Calculated properties

Crystal & Symmetry & System & Theory & Result & measured \\
\hline
hexagonal NbNi$_5$Ga$_4$ & P6$_3$/mmc & - & a learned potential, quasi-harmonic to first order, on a structure that the potential relaxed and DFT didn't & orientationally averaged coefficient of linear thermal expansion α at 300 K from a machine-learned interatomic potential 14.0 10⁻⁶/K; MLIP-predicted mean CLTE, 300 K to 1000 K 14.6 10⁻⁶/K; average Grüneisen parameter at 300 K from a machine-learning potential 2.30; α$_V$ K$_T$ (300 K, ML potential) 7.10 MPa/K; α$_a$(300 K) from a machine-learned interatomic potential 14.0 10⁻⁶/K; b-axis CTE at 300 K (ML potential) 14.0 10⁻⁶/K & - \\
SmMo2Si2C & P4/mmm & - & PBEsol, at 300 K with vibrations & mean atomic volume at T = 300 K from the PBEsol functional with lattice vibrations 15.65 Å³ per atom & - \\
CrSeCl & Pmmn & - & r2SCAN & electron band mass 0.66 m0 & - \\
V2B3 & Cmcm & compare: mixture & PBEsol & volume calculated with the PBEsol functional 8.13 Å³ per atom; PBEsol formation energy -0.858 eV per atom & volume 8.41 Å³/atom (diffraction), formation enthalpy -82.5 kcal/mol, or -0.716 eV/atom (298 K) \\
Rb2BaCdSb2 & Pmc21 & temperature: 300 & Boltzmann equation in PET-MAD, on a structure that the potential relaxed and DFT didn't & mean LTC at 300 K (phonon Boltzmann equation, machine-learned force field) 0.46 W m⁻¹ K⁻¹; κ$_{ph}$ at 300 K along the most thermally conductive direction, from the BTE using a machine learning potential (MLP) 0.61 W m⁻¹ K⁻¹; Boltzmann-transport lattice thermal conductivity κ$_l$ along the poorest-conducting direction at 300 K from a machine-learned force field 0.35 W m⁻¹ K⁻¹; max/min LTC anisotropy at 300 K (MLIP-BTE) 1.74; MLIP-BTE average κ$_{lat}$ at 300 K with no isotope scattering 0.46 W m⁻¹ K⁻¹; mean frequency-normalised phonon linewidth at 300 K from MLIP-based Boltzmann transport 5.1 % & - \\
AgSb2Se3Br & C2/m & - & r2SCAN+rVV10 & static k value 73.7 & - \\
tetragonal MgRuSb & P4/nmm & - & a learned potential, quasi-harmonic to first order, on a structure that the potential relaxed and DFT didn't & coefficient of linear thermal expansion parallel to c at 300 K (machine learning force field) 14.8 10⁻⁶/K & - \\
PbScO2F & P4mm & - & r2SCAN & volumetric mass density 6.90 g/cm³; signed distance to the hull of all other phases (positive above) 29 meV atom⁻¹; cohesion energy 5.60 eV per atom & - \\
orthorhombic AgAuS & Cmme & - & r2SCAN+rVV10 & magnetization M 0.00 μ_B/atom & - \\
hexagonal NaSrBr$_3$ & P6$_3$mc & - & PBEsol & volume per atom 34.6 Å³ per atom & - \\
hexagonal ZrCo$_3$B$_2$ & P6/mmm & - & PBEsol & volumetric mass density 7.99 g/cm³; density of states at the Fermi level 0.55 per eV per atom & - \\
HgSbF3 & R3m & - & HSE06 with spin-orbit coupling & fraction of the CBM spin texture along a single axis (HSE06) 100 %; HSE06 spin-splitting energy ΔE at the CBM 54 meV; HSE06 band-gap energy (SOC included) 3.39 eV; VBM spin splitting (HSE06) 0.000 meV; HSE06 conduction-band-edge Rashba constant 0.62 eV Å; Rashba parameter at the valence band maximum (HSE06) 0.01 eV Å & - \\
monoclinic Ba$_2$Bi$_6$Te$_3$ & C2/m & - & a learned potential, on a structure that the potential relaxed and DFT didn't & volume of the MLFF-optimized structure without DFT optimization 38.19 Å³ per atom; MLFF formation energy E$_{form}$ of the MLFF-optimised structure without DFT re-optimisation -0.715 eV per atom; MLP-predicted formation energy with respect to competing phases for a structure relaxed by the MLP only, without DFT 80 meV atom⁻¹ & - \\
triclinic Cs$_4$Br$_3$F$_2$ & P$\bar{1}$ & - & rev-vdW-DF2 & E$_{form}$ -1.97 eV per atom & - \\
NbSe2Br2 & C2/m & - & vdW-DF-cx & E$_{form}$ -0.78 eV per atom & - \\
triclinic Sr$_2$C$_7$P & P$\bar{1}$ & - & r2SCAN & magnetization M 0.00 μ_B/atom & - \\
trigonal SrMg$_4$Sb$_2$Te$_2$ & P$\bar{3}$m1 & - & r2SCAN & m$_h$* along the heaviest direction 6.13 m0; energy separation to the next band at the valence band maximum 0.00 eV; minimum energy separation to the next conduction band for states near the CBM 0.21 eV; minimum energy spacing between the highest and second-highest valence bands near the band edge 0.00 eV; complexity factor for electrons calculated with the r²SCAN functional 5.0 & - \\
tetragonal KIBr$_2$Cl$_2$ & I4cm & - & G0W0 with spin-orbit coupling & theoretical E$_{gap}$ 3.92 eV & - \\
ZrRuB3 & Cmcm & wavelength: 450, thickness: 10 & PBEsol & plasma energy (minimum over polarisation directions) 3.03 eV; 450 nm reflectivity 52 %; negative of the ratio of the real to the imaginary part of the permittivity at 450 nm 0.00; L* colour parameter 77; a* (redness/greenness) 0.00; b* 0.00 & - \\
AlAsO4 & I41md & - & r2SCAN & conduction-band density of states effective mass 0.35 m0; minimum directional electron effective mass 0.33 m0; m*$_e$ along the heaviest axis 0.37 m0; vertical energy gap from the conduction band edge to the next band up 2.91 eV; m*$_{DOS}$,h 1.42 m0; effective hole mass m$_h$* along the direction of smallest mass 1.26 m0 & - \\
C15 TiFe2 & Fd-3m & - & r2SCAN & magnetization M 1.13 μ_B/atom & - \\
trigonal Mo$_2$BTeSe$_4$ & P$\bar{3}$m1 & - & HSE06 & theoretical E$_{gap}$ 0.31 eV & - \\
AuCu3-type LuPd$_3$ & - & - & r2SCAN & ρ$_{ph}$(300 K) along the best-conducting direction (r2SCAN) 8.69 uOhm cm; resistivity anisotropy ρ$_{max}$/ρ$_{min}$ (r2SCAN) 1; r2SCAN electron-phonon resistivity at 77 K in the Ziman approximation 1.63 uOhm cm; r2SCAN phonon-limited TCR at 300 K 0.35 % per K; electron mean free time in the Drude model at 300 K 23.0 fs; r2SCAN plasma frequency 4.95 eV & - \\
cubic MgCu$_4$Sn & F$\bar{4}$3m & - & r2SCAN & magnetization M 0.00 μ_B/atom & - \\